First-principles data

PBE predicts that Zr3Sn3N8 (zirconium tin nitride) [R-3m, rhombohedral] (remark: doubtful: it includes the strain energy of another functional's geometry) has a formation energy from the elements of -0.5 eV atom⁻¹.
PBE predicts that ScAlP2 [P3m1] has a formation energy from the elements of -0.8 eV atom⁻¹.
WC predicts that HfSiC2 [P3m1] (remark: doubtful: it includes the strain energy of another functional's geometry) has a formation energy from the elements of -0.1 eV atom⁻¹.
PBE gives SnSiO4 [P-421m] a formation energy from the elements of -2.0 eV atom⁻¹.
SevenNet-l3i5 (machine-learned potential) gives MoSeTe [P-6m2, hexagonal] (remark: doubtful: it includes the strain energy of another functional's geometry) a formation energy from the elements of -0.4 eV atom⁻¹.
MACE-MPA-0 (machine-learned potential) gives CdMgS2 (cadmium magnesium sulfide) [R3m, rhombohedral] a formation energy from the elements of -1.0 eV atom⁻¹.
MACE-MPA-0 (machine-learned potential) gives HgGeSb2 [R3m, rhombohedral] a formation energy from the elements of 0.2 eV atom⁻¹.
LDA gives LiScS2 [P-6m2] a formation energy from the elements of -1.8 eV atom⁻¹.
PBEsol predicts that zinc blende HfC has a formation energy from the elements of -0.3 eV atom⁻¹. When HfC (NaCl type, Fm-3m) is measured, the formation enthalpy is -219 kJ/mol.
PET-OMat-S (machine-learned potential) predicts that PbMgS2 [P3m1] has a formation energy from the elements of -0.9 eV atom⁻¹.
r2SCAN predicts that Ge4S2SeTe [C2/m, monoclinic] has a formation energy from the elements of -0.1 eV atom⁻¹.
SevenNet-l3i5 (machine-learned potential) gives perovskite TiCdO3 [Pnma, orthorhombic] a formation energy from the elements of -2.2 eV atom⁻¹. Experiment gives TiCdO3 (phase not stated) a formation enthalpy of -1231 kJ/mol (298 K).
rev-vdW-DF2 gives ReMo3S6Se2 [P3m1, trigonal] a formation energy from the elements of -0.8 eV atom⁻¹.
PET-OMAD-S (machine-learned potential) predicts that NbTaCN [R3m, rhombohedral] has a formation energy from the elements of -1.0 eV atom⁻¹.
LDA predicts that GaIn4AsSb4 [R3m, rhombohedral] (remark: doubtful: it includes the strain energy of another functional's geometry) has a formation energy from the elements of -0.1 eV atom⁻¹.
PBE predicts that the Tb-Sm-Fe compound TbSmFe [P21/c, monoclinic] has a formation energy from the elements of 0.1 eV atom⁻¹.
PBEsol gives La2YAlO6 (lanthanum yttrium aluminum oxide) [C2/m, monoclinic] (remark: doubtful: it includes the strain energy of another functional's geometry) a formation energy from the elements of -3.6 eV atom⁻¹.
PBE predicts that rutile TiO2 [P42/mnm] has a formation energy from the elements of -3.0 eV atom⁻¹. Experiment gives TiO2 (P42/mnm) a formation enthalpy of -939.73 kJ/mol (rutile, 298.15 K).
PBEsol predicts that ZrGeSi2O8 [Pm, monoclinic] (remark: doubtful: it includes the strain energy of another functional's geometry) has a formation energy from the elements of -2.6 eV atom⁻¹.
PBE+D3(BJ) gives TaMoS2Se2 [P3m1, trigonal] a formation energy from the elements of -0.9 eV atom⁻¹.
PBEsol gives ZrS2 (zirconium sulfide) [I41/amd, tetragonal] a formation energy from the elements of -1.5 eV atom⁻¹. As measured, ZrS2 (P-3m1) has a formation enthalpy of -576.9 kJ/mol (at 298 K).
vdW-DF-cx gives Sr2ZrTiO6 [Pmm2] (remark: doubtful: it includes the strain energy of another functional's geometry) a formation energy from the elements of -3.5 eV atom⁻¹.
PBEsol predicts that Mo2TaCN2 [Cm, monoclinic] has a formation energy from the elements of -0.7 eV atom⁻¹.
PBEsol predicts that Ta2TiN3 (tantalum titanium nitride) [P-6, hexagonal] has a formation energy from the elements of -1.5 eV atom⁻¹.
PBE+U gives CsMoMn3O9 [P-6c2] a formation energy from the elements of -1.8 eV atom⁻¹.
revPBE gives Ti2PtZn [P4mm] a formation energy from the elements of -0.6 eV atom⁻¹.
PBEsol gives SnGe2SiO8 [C2, monoclinic] a formation energy from the elements of -1.8 eV atom⁻¹.
PET-OMat-S (machine-learned potential) gives CaPbSn2Se6 (calcium lead tin selenide) [P4/mmm, tetragonal] a formation energy from the elements of -0.3 eV atom⁻¹.
PBE gives zinc blende SiGe a formation energy from the elements of 0.0 eV atom⁻¹.
PET-OMat-S (machine-learned potential) predicts that Y2PdZnSn4 [P4/mmm] has a formation energy from the elements of -0.5 eV atom⁻¹.
PBEsol predicts that GaInO3 (gallium indium oxide) [R32, rhombohedral] has a formation energy from the elements of -1.8 eV atom⁻¹.
PBE predicts that spinel Sc2ZnO4 has a formation energy from the elements of -2.9 eV atom⁻¹.